First-principles data

PBEsol run on tetragonal ordered KBr₀.₅Cl₀.₅ (P4/mmm), neutral Va_Cl center, 32-atom cell finished: total spin moment m_s of the cell = 1 Bohr magnetons, maximum site-projected spin moment = 0.015 Bohr magnetons
PET-OMAD-S (machine-learned potential) run on trigonal Al₂NbTi₃C₂ (P3m1), N_C center (next to 6 Ti), 1 in 8 finished: energy of substitution = -2.34 eV
LDA run on tetragonal Ni₂KSe₂ (I4/mmm) finished: D(E) averaged from about 0.4 eV below to about 0.4 eV above E_F = 1.127 states/eV per atom
r2SCAN run on orthorhombic Cd₃S₂Se (Imm2), (010) slab, 18.8 Å film finished: specific surface energy = 0.46 J/m2
r2SCAN run on B1 ZnTe finished: cell volume per atom = 23.5 Å³ per atom; vs measured: ZnTe (F-43m): volume = 28.08 Å³/atom (diffraction)
PW91 run on GaS, two-dimensional crystal finished: electron affinity χ = 4.00 eV
PBEsol run on PbCO₃, (010)-cut slab, about 8 Å thick, with Se for the outermost O finished: electron affinity χ = 3.40 eV
SevenNet-l3i5 (machine-learned potential) run on monoclinic Cu₂PdPt (C2/m), (010) slab, 6.8 Å film finished: specific surface energy = 1.58 J/m2
PBE run on Mo (Im-3m), (110) surface, 4.4 Å film (remark: doubtful: it includes the strain energy of another functional's geometry) finished: specific surface energy = 2.76 J/m2; vs measured: Mo (bcc, Im-3m): mean surface energy = 2.2 J/m²
PBEsol run on orthorhombic Al₆Cu₃IrRu₄ (Amm2), Ga_Al center (site 3 of 6), 8.33% Ga finished: D(E) averaged from about 0.4 eV below to about 0.4 eV above E_F = 0.498 states/eV per atom
PET-OMat-S (machine-learned potential) run on cubic AlFe (Pm3̄m), Sn_Al center, 1 in 16 finished: energy of substitution = 1.46 eV
SevenNet-0 (machine-learned potential) run on tetragonal ZrHfSi₂O₈ (I4̄m2), neutral Zr_Si center (site 1 of 2), 36-atom cell, from the pure elements finished: E_form = 1.84 eV
PBE run on NiPdGe2 (Pmn21) finished: D(E) averaged from about 0.2 eV below to about 0.2 eV above E_F = 0.282 states/eV per atom, G_H = 48.93 GPa, isotropic Young's modulus in the Voigt–Reuss–Hill (VRH) scheme = 129.5 GPa
r2SCAN run on cubic Fe₄NaSb₁₂ (Im3̄), Ni_Fe center, 25% Ni finished: D(E) averaged from about 0.4 eV below to about 0.4 eV above E_F = 0.314 states/eV per atom, spin polarization near the Fermi level = -71.20 %, total spin moment m_s of the cell = 0.989 Bohr magnetons, maximum site-projected spin moment = 0.657 Bohr magnetons
r2SCAN run on Li6SbAs (R-3m), neutral Li vacancy (next to 1 As, 4 Li and 3 Sb), 32-atom cell finished: computed ε(lowest unoccupied) − ε(highest occupied) = 0.000 eV
PBEsol run on monoclinic Ru₂CSi (P2₁), (100) slab, 8.8 Å film finished: specific surface energy = 2.15 J/m2
PBEsol run on trigonal Al₂GaInO₆ (P3̄m1), (101̄0) slab, 8.2 Å film finished: electron affinity χ = 4.39 eV
PBEsol run on Mg5ZnS6 (P31m) finished: cell volume per atom = 22.0 Å³ per atom
PBE+D3(BJ) run on rhombohedral ScSbSe₂Te (R3m), two-dimensional crystal, 2 layers finished: mean distance to the closest neighbouring atom = 2.764 angstrom, out-of-plane distance between the outermost atoms = 16.41 angstrom, average spacing between adjacent layers = 9.620 angstrom
PBE run on rhombohedral AlFeLa₂O₆ (R3̄), (112̄0) slab, 11.1 Å film (remark: not the ground state) finished: specific surface energy = 0.90 J/m2
LDA run on monoclinic GaInSc₁₀N₁₂ (C2/m) finished: average electron effective mass = 0.23 m₀
PBEsol+D3(BJ) run on trigonal ordered In₀.₅Ga₀.₅Se (P3̄m1), Cd_Ga center, under -1.2% of biaxial strain in the (0001) plane, 1 in 8 (remark: doubtful: the moment doesn't fit the electron count, so bands are partly filled on this k-mesh) finished: total spin moment m_s of the cell = 0.551 Bohr magnetons, maximum site-projected spin moment = 0.021 Bohr magnetons
PW91 run on cubic MgTi (Pm3̄m), (110) slab, 14.1 Å film finished: D(E) averaged from about 0.2 eV below to about 0.2 eV above E_F = 1.385 states/eV per atom
PBE+D3(BJ) run on wurtzite CdS (P63mc) finished: cell volume per atom = 25.5 Å³ per atom; vs measured: volume = 25.12 Å³/atom (diffraction)